AgCu2O4 in P-1, Cd substituting for Cu (site 1 of 2), 12.5% Cd | PBEsol | lattice parameter a: 4.775 angstrom | b lattice parameter: 3.517 angstrom | cell parameter along the c axis: 5.215 angstrom | average distance from the impurity site to the 4 nearest atoms: 2.166 angstrom | per-atom volume change ΔV/V_0: -1.691 %
Ta3W2Mo3 in R-3m, No. 166, niobium-for-tantalum substitution, substituted fraction x = 1/12 | r2SCAN | substitutional energy: 0.13 eV
SrV2O5 in Pmmn, No. 59, chromium-for-vanadium substitution, substituted fraction x = 1/8 | LDA+U | total magnetization of the cell: 1 μB | largest local magnetic moment (spin contribution): 2.015 μB
YWO4 in C2/c, No. 15, neutral oxygen vacancy defect (3-fold site), 24-site supercell, all Δμ = 0 relative to the elemental phases | PBEsol | E_form: 5.30 eV
BaPt2Al2 in P4/nmm, No. 129, (100) facet, film thickness 11.1 Å | r²SCAN+SOC | surface formation energy: 0.89 J m⁻²
Si7C5Ge2 in I-4m2, No. 119 | LDA | E_form: 0.10 eV per atom
scheelite HfGeO4, copper-for-germanium substitution, substituted fraction x = 1/4 | r²SCAN+rVV10 | total magnetization of the cell: 1 μB | largest local magnetic moment (spin contribution): 0.375 μB
Ta2Mo3S10 in Cm, No. 8, 2D sheet, 1 layer thick | HSE06+D3(BJ) | calculated electronic band gap: 0.00 eV
WO2 in Fm-3m, No. 225 | r2SCAN | density of states within about 0.2 eV of the Fermi energy: 1.535 states/eV per atom | Fermi-surface average of v_F: 1.925 10⁵ m/s
LuIrSn in P-62m, No. 189, (10-10) facet, film thickness 19.3 Å | BEEF-vdW | E_vac − E_F: 3.95 eV
SrCa2WN4 in Pmn2_1, No. 31, neutral strontium vacancy defect, 32-site supercell, all Δμ = 0 relative to the elemental phases | LDA (remark: doubtful: it includes the strain energy of another functional's geometry) | E_form: 6.66 eV
LaRuPd2Al4 in R-3m, No. 166, neutral lanthanum vacancy defect, 32-site supercell, all Δμ = 0 relative to the elemental phases | HSE06 (remark: doubtful: it includes the strain energy of another functional's geometry) | E_form: 3.75 eV
Ba2SrGa in P4/mmm, No. 123, (110) facet, film thickness 14.5 Å | r2SCAN | density of states within about 0.2 eV of the Fermi energy: 0.859 states/eV per atom
PtAuGa2 in Pmc2_1, No. 26 | SevenNet-0 (machine-learned potential) (remark: doubtful: it relaxed to a cell whose proportions differ from the given one's by over 8%) | cell volume per atom: 17.6 Å³/atom
CsRb3K2Bi2 in P3m1, No. 156, neutral antisite potassium on the rubidium sublattice (next to 4 Bi, 1 Cs, 3 K and 3 Rb), 32-site supercell, all Δμ = 0 relative to the elemental phases | PBEsol | E_form: -0.01 eV
Zr5C2N3 in I4/mmm, No. 139, (110) facet, film thickness 9.2 Å | LDA | density of states within about 0.2 eV of the Fermi energy: 0.218 states/eV per atom
SrZrPd2 in P4/mmm, No. 123, neutral palladium vacancy defect, 32-site supercell, all Δμ = 0 relative to the elemental phases | OFR2 (remark: doubtful: it includes the strain energy of another functional's geometry) | E_form: 1.97 eV
SrBi2O4 in C2/m, No. 12, magnesium-for-bismuth substitution (site 2 of 2), substituted fraction x = 1/8 | r²SCAN+D3(BJ) | calculated max. energy gap near E_F: 1.886 eV | calculated E_gap (HOMO-LUMO): 0.927 eV
MgLa2Ge2 in P4/mbm, No. 127, neutral antisite germanium on the magnesium sublattice, 30-site supercell, all Δμ = 0 relative to the elemental phases | PET-OMat-S (machine-learned potential) | E_form: 0.11 eV
RbNbAsO5Cl in P4/nmm, No. 129, (100) facet, film thickness 10.0 Å | MACE-MPA-0 (machine-learned potential) | surface formation energy: 0.38 J m⁻²
CuIn2 in Fm-3m, No. 225 | PBEsol | calculated electronic band gap: 0.00 eV
antifluorite Mg2C, iridium-for-magnesium substitution, substituted fraction x = 1/32 | HSE06 | calculated max. energy gap near E_F: 1.145 eV | calculated E_gap (HOMO-LUMO): 0.000 eV
Ti2InN in P6_3/mmc, No. 194, cobalt-for-titanium substitution, substituted fraction x = 1/16 | PBEsol | substitutional energy: 2.84 eV
RuPdGa2 in Fm-3m, No. 225, (110) facet, film thickness 8.5 Å | HSE06 (remark: doubtful: it includes the strain energy of another functional's geometry) | surface formation energy: 1.29 J m⁻²
Ti3RhZn2 in P4mm, No. 99, (110) facet, film thickness 4.4 Å | r2SCAN | average nearest-neighbor distance: 2.537 angstrom | slab thickness between the outermost nuclei: 2.890 angstrom | shortest interatomic contact: 2.399 angstrom
ZnGa2Se4 in P-42m, Cd substituting for Zn, 16.7% Cd | PBEsol+D3(BJ) | calculated max. energy gap near E_F: 1.074 eV | calculated E_gap (HOMO-LUMO): 1.074 eV [measured: undoped ZnGa2Se4 (defective stannite, I-42m): band gap 2.44 eV (single crystal, 0 K, temperature-dependent optical absorption)]
Au6GeBi2 in P-3m1, No. 164, (0001) facet, film thickness 5.8 Å | PBEsol | average nearest-neighbor distance: 2.671 angstrom | slab thickness between the outermost nuclei: 3.744 angstrom | shortest interatomic contact: 2.572 angstrom
Ge5Si2 in R3m, neutral Ge vacancy (site 1 of 10), 42-atom cell, Si-rich | rVV10 (remark: doubtful: it includes the strain energy of another functional's geometry) | E_form: 1.25 eV
rock-salt ZrC, bromine-for-carbon substitution, substituted fraction x = 1/16 | PBEsol | density of states within about 0.4 eV of the Fermi energy: 0.235 states/eV per atom
Pd2NiTe2 in Ibam, No. 72 | MACE-MPA-0 (machine-learned potential) | cell volume per atom: 18.7 Å³/atom
VRhMn2Se8 in P-1, No. 2 | BEEF-vdW | magnetization M: 0.53 μB/atom
ScCoFeGe2 in I-4m2, No. 119, (100) facet, film thickness 3.9 Å | HISS (remark: doubtful: it includes the strain energy of another functional's geometry) | surface formation energy: 0.66 J m⁻²